DFT results

Sr2BeP2 in Cmc2_1, No. 36 was studied in PBEsol, where its calculated energy band gap equals 0.0 eV. The (10-10) facet of Mg3La3Ir2Au in P-62m, No. 189 (film thickness 19.6 Å) was studied in HSE06, where its calculated energy band gap equals 0.0 eV. A S(O) center (site 3 of 4) in MgSnGe2O7 in C2, No. 5 (7.14% S doping) was studied in HSE06 (remark: doubtful: the cell's symmetry or starting geometry may have kept it from a lower structure), where its unit-cell parameter a equals 6.878 Å, its unit cell dimension b equals 8.531 Å, its c-axis lattice parameter equals 4.938 Å, its mean dopant-site bond length (CN = 2) equals 2.187 Å and its change in average atomic volume equals 4.325 %. Within r2SCAN, a Te(S) center (4-fold site) in AgAlS2 in P3m1, No. 156 (2.78% Te doping) is found to have a calculated maximum gap around the Fermi energy of 1.928 eV and a calculated energy separation between the highest filled and lowest empty states of 1.928 eV. As measured, undoped AgAlS2 (I-42d) has a band gap of 3.13 eV (single crystal, room-temperature gap). Within r2SCAN+SOC, the (110) facet of Fr2NbBr6 in Fm-3m, No. 225 (film thickness 15.2 Å) is found to have a N(E) within ~0.2 eV of EF of 1.283 states/eV per atom. Within HISS, the (100) surface of ScAsS in P4/nmm (9.1 Å film) (remark: doubtful) is found to have a work function of 5.3 eV. Ti4Al3 in P6_3/m, No. 176 was studied in PET-MAD-S 1.6 (machine-learned potential) (remark: without LO-TO splitting), where its maximum zone-center phonon frequency (no LO-TO splitting) equals 342 cm-1. The (100) facet of Zr2PtSi2Ge in Pmn2_1, No. 31 (film thickness 8.1 Å) was studied in r2SCAN, where its N(E) within ~0.2 eV of EF equals 0.472 states/eV per atom. Within MACE-MPA-0 (machine-learned potential), a P(O) center (next to 4 Lu) in pyrochlore Lu2Ir2O7 (1 of 28 replaced) is found to have a substitution energy of 8.6 eV. Within optB88-vdW, a sheet of PdNb2S2Se4 in C2/m, No. 12 (2-layer) is found to have a N(E) within ~0.2 eV of EF of 0.184 states/eV per atom. orthorhombic MgGeN2 was studied in HSE06, where its calculated maximum gap around the Fermi energy equals 4.166 eV and its calculated energy separation between the highest filled and lowest empty states equals 4.166 eV. Measurements on MgGeN2 (Pna21) find a band gap of 4.28 eV (film, optical transmittance). A neutral H interstitial in PuO2 in Fm-3m (24-atom cell) was studied in PBEsol, where its M_tot per cell equals 33 Bohr magnetons and its highest spin magnetic moment among all atomic sites equals 3.763 Bohr magnetons. Within LDA, NiNb2S6 in C2/m, No. 12 is found to have a N(E) within ~0.4 eV of EF of 0.214 states/eV per atom. A P(N) center (site 1 of 4) in ordered Sc0.875Al0.125N in Pmmm, No. 47 (1 of 16 replaced) was studied in MACE-MPA-0 (machine-learned potential), where its substitution energy equals 2.6 eV. A Te(Se)^0 center in ordered Sn0.25Ge0.75Se0.25Te0.75 in Cm, No. 8 (48-atom simulation cell, with respect to the elemental phases) was studied in PET-MAD-S 1.6 (machine-learned potential), where its defect formation enthalpy ΔHf equals 0.2 eV. Within r2SCAN, a neutral F vacancy in CsInF3 in R-3 (30-atom cell) is found to have a M_tot per cell of 1 Bohr magnetons and a highest spin magnetic moment among all atomic sites of 0.142 Bohr magnetons. Within r2SCAN, BaAg2BiP in P4/nmm is found to have a unit-cell parameter a of 4.682 Å and a c-axis lattice parameter of 11.54 Å. K2Sn2S5 in C2/c, No. 15 was studied in HSE03, where its calculated maximum gap around the Fermi energy equals 2.198 eV and its calculated energy separation between the highest filled and lowest empty states equals 2.198 eV. Measurements on K2Sn2S5 (C2/c) find a band gap of 2.36 eV (monoclinic). ordered Mg0.2Hg0.8Te in R3m, No. 160 was studied in SevenNet-l3i5 (machine-learned potential), where its cell volume per atom equals 37 Å³/atom. HfSe4 in P4/mcc, No. 124 was studied in HISS, where its cell volume per atom equals 24 Å³/atom. A Fe(Sn) center in Cu2ZnSnS4 in I-42m, No. 121 (1 of 4 replaced) was studied in HSE06, where its calculated maximum gap around the Fermi energy equals 1.111 eV, its calculated energy separation between the highest filled and lowest empty states equals 0.000 eV, its M_tot per cell equals 4 Bohr magnetons and its highest spin magnetic moment among all atomic sites equals 3.817 Bohr magnetons. A Si(i)^0 center in Si13C in Imm2, No. 44 (carbon-rich, 28 atoms/cell) was studied in PBEsol, where its defect formation enthalpy ΔHf equals 1.6 eV. A neutral Sc-on-Pd antisite (site 3 of 4) in ScPd9Ag2 in P4/mmm (24-atom cell, from the pure elements) was studied in r2SCAN+SOC (remark: doubtful: it includes the strain energy of another functional's geometry), where its defect formation enthalpy ΔHf equals -2.6 eV. Within WC, the (10-10) facet of YAgSn in P6_3mc, No. 186 (film thickness 12.1 Å) (remark: doubtful: it includes the strain energy of another functional's geometry) is found to have a surface formation energy of 1.5 J m-2. Within PBEsol, monoclinic Cu2GeS3 is found to have a cell volume per atom of 18 Å³/atom. Within PBEsol, the (100) surface of CsSbF4 in C2 (15.1 Å film) is found to have an IP of 6.7 eV. zinc-blende AlP in F-43m, No. 216 was studied in HSE06+SOC, where its calculated maximum gap around the Fermi energy equals 2.337 eV and its calculated energy separation between the highest filled and lowest empty states equals 2.337 eV. When it is measured, the band gap is 2.43 eV (zincblende, 300 K, indirect). Within LDA, the (100) facet of Ba2Cu3O5 in Cmmm, No. 65 (film thickness 7.9 Å) is found to have a N(E) within ~0.2 eV of EF of 0.803 states/eV per atom. AgAu3GeSb3 in Pm-3m, No. 221 was studied in PET-OMat-S (machine-learned potential), where its VRH shear modulus G equals 12.21 GPa, its polycrystalline Young's modulus (Hill) equals 34.75 GPa, its c11 equals 135.6 GPa, its c12 equals 45.52 GPa, its c44 equals 2.91 GPa and its highest zone-center phonon frequency of the computed cell equals 138.6 cm-1. Ag2Al in C2/c, No. 15 was studied in PET-MAD-S 1.6 (machine-learned potential), where its cell volume per atom equals 16 Å³/atom. Within r2SCAN, Zn4TeSSe2 in Pm is found to have a cell volume per atom of 23 Å³/atom. Within SevenNet-0 (machine-learned potential), the (11-20) surface of BaCdOS in P63mc (4.2 Å film) is found to have a surface formation energy of 0.4 J m-2.